At the HSE06 level, CuAl in No. 62 (using the AuAl cell parameters) (remark: without LO-TO splitting) shows a highest phonon wavenumber at q = 0 (without LO–TO splitting) of 270 cm^-1.
According to r2SCAN+D3(BJ), Al2S2ClBr in No. 8 (ε_biax = +1.2% in the (010) plane) (remark: without LO-TO splitting) has a highest phonon wavenumber at q = 0 (without LO–TO splitting) of 567 cm^-1.
At the PET-OMAD-S (machine-learned potential) level, half-Heusler HfPtGe (+3.6% axial strain in the [001] direction) (remark: without LO-TO splitting) shows a highest phonon wavenumber at q = 0 (without LO–TO splitting) of 184 cm^-1.
According to r2SCAN+D3(BJ), HfZrSnS6 in Cm (-1% biaxial strain in the (001) plane) (remark: without LO-TO splitting) has a highest phonon wavenumber at q = 0 (without LO–TO splitting) of 346 cm^-1.
According to PBEsol, chalcopyrite CdSiP2 (under 1 GPa) (remark: without LO-TO splitting) has a highest phonon wavenumber at q = 0 (without LO–TO splitting) of 485 cm^-1.
At the r2SCAN level, Ca2Cu2BiAs in P-6m2 (remark: without LO-TO splitting) shows a highest phonon wavenumber at q = 0 (without LO–TO splitting) of 224 cm^-1.
At the PET-OMat-S (machine-learned potential) level, Ba2SrRuO6 in I4/m (-1.5% biaxial strain in the (001) plane) (remark: not the ground state; without LO-TO splitting) shows a highest phonon wavenumber at q = 0 (without LO–TO splitting) of 704 cm^-1.
According to r2SCAN, In4AsSb3 in No. 25 (ε_biax = +1% in the (001) plane) (remark: without LO-TO splitting) has a highest phonon wavenumber at q = 0 (without LO–TO splitting) of 200 cm^-1.
At the PET-MAD-S 1.6 (machine-learned potential) level, Cd4S3Se in No. 139 (remark: without LO-TO splitting) shows a highest phonon wavenumber at q = 0 (without LO–TO splitting) of 260 cm^-1.
According to LDA, YCuS2 in No. 156 (using the YCuSe2 cell parameters) (remark: without LO-TO splitting) has a highest phonon wavenumber at q = 0 (without LO–TO splitting) of 286 cm^-1.
According to PET-OMat-S (machine-learned potential), Sn2Si2Ge in No. 160 (-2.4% axial strain in the [0001] direction) (remark: without LO-TO splitting) has a highest phonon wavenumber at q = 0 (without LO–TO splitting) of 383 cm^-1.
According to rVV10, In2CdF4 in No. 139 (remark: without LO-TO splitting) has a highest phonon wavenumber at q = 0 (without LO–TO splitting) of 349 cm^-1.
At the HSE06+D3(BJ) level, ZrSe3 in No. 11 (+1% axial strain in the [010] direction) (remark: without LO-TO splitting) shows a highest phonon wavenumber at q = 0 (without LO–TO splitting) of 310 cm^-1. Experiment gives unstrained ZrSe3 (ZrSe3 type, P21/m) a highest zone-centre phonon of 302 cm⁻¹ (Ag mode, Se-Se pair stretch, Raman).
According to WC, Mg6Tl2N in No. 225 (remark: without LO-TO splitting) has a highest phonon wavenumber at q = 0 (without LO–TO splitting) of 428 cm^-1.
At the GFN1-xTB (tight binding) level, Ti5MoN6 in P-3m1 (remark: without LO-TO splitting) shows a highest phonon wavenumber at q = 0 (without LO–TO splitting) of 417 cm^-1.
At the MACE-MPA-0 (machine-learned potential) level, KBO2 in No. 122 (remark: without LO-TO splitting) shows a highest phonon wavenumber at q = 0 (without LO–TO splitting) of 991 cm^-1.
According to PBEsol, Ta2MoRh in No. 123 (remark: doubtful: differences from other cells or methods may come from unequal k-meshes, smearings or other settings; without LO-TO splitting) has a highest phonon wavenumber at q = 0 (without LO–TO splitting) of 243 cm^-1.
According to PET-MAD-S 1.6+D3(BJ) (machine-learned potential), Ag2InGaO4 in Pnnm (remark: without LO-TO splitting) has a highest phonon wavenumber at q = 0 (without LO–TO splitting) of 668 cm^-1.
According to PBEsol, Ca4Zn2SbAsBi2 in Cm (remark: without LO-TO splitting) has a highest phonon wavenumber at q = 0 (without LO–TO splitting) of 247 cm^-1.
At the GFN1-xTB (tight binding) level, BN in No. 187 (+1.5% axial strain in the [0001] direction) (remark: without LO-TO splitting) shows a highest phonon wavenumber at q = 0 (without LO–TO splitting) of 1255 cm^-1. Experimentally, unstrained BN (hexagonal, AA' stacking, P63/mmc) has a highest zone-centre phonon of 1366 cm⁻¹ (Raman spectroscopy).
According to r2SCAN, V2SiO5 in No. 141 (remark: without LO-TO splitting) has a highest phonon wavenumber at q = 0 (without LO–TO splitting) of 979 cm^-1.
At the PET-MAD-S 1.6 (machine-learned potential) level, Ca2AuP in No. 225 (remark: without LO-TO splitting) shows a highest phonon wavenumber at q = 0 (without LO–TO splitting) of 193 cm^-1.
At the r2SCAN level, Zn2Cd2SeS3 in P1 (remark: without LO-TO splitting) shows a highest phonon wavenumber at q = 0 (without LO–TO splitting) of 331 cm^-1.
According to PBEsol, Tl2Au2Se3S in Amm2 (-1.2% uniaxial strain along [010]) (remark: without LO-TO splitting) has a highest phonon wavenumber at q = 0 (without LO–TO splitting) of 300 cm^-1.
At the PBEsol level, WTiSiGe3 in No. 38 (remark: without LO-TO splitting) shows a highest phonon wavenumber at q = 0 (without LO–TO splitting) of 307 cm^-1.
According to SevenNet-0 (machine-learned potential), HfZr2PtS8 in No. 12 (remark: without LO-TO splitting) has a highest phonon wavenumber at q = 0 (without LO–TO splitting) of 310 cm^-1.
At the PBEsol level, Zn2Ga2O5 in No. 160 (ε_biax = +1.5% in the (10-10) plane) (remark: without LO-TO splitting) shows a highest phonon wavenumber at q = 0 (without LO–TO splitting) of 678 cm^-1.
At the PBEsol level, cubic WO3 (ε_biax = +3.6% in the (111) plane) (remark: without LO-TO splitting) shows a highest phonon wavenumber at q = 0 (without LO–TO splitting) of 573 cm^-1.
At the r2SCAN level, defect chalcopyrite MnGa2S4 ((001) in-plane biaxial strain of +3%, no out-of-plane cell relaxation) (remark: without LO-TO splitting) shows a highest phonon wavenumber at q = 0 (without LO–TO splitting) of 343 cm^-1.
According to r2SCAN, Al5P4Sb in R3m (+0.5% biaxial strain in the (0001) plane) (remark: doubtful: the differences between the cells may be largely numerical noise or rounding; without LO-TO splitting) has a highest phonon wavenumber at q = 0 (without LO–TO splitting) of 466 cm^-1.
According to r2SCAN, KRhSe2 in No. 166 (remark: without LO-TO splitting) has a highest phonon wavenumber at q = 0 (without LO–TO splitting) of 230 cm^-1.
At the HSE12s level, Sc2AlN in No. 194 (remark: without LO-TO splitting) shows a highest phonon wavenumber at q = 0 (without LO–TO splitting) of 479 cm^-1.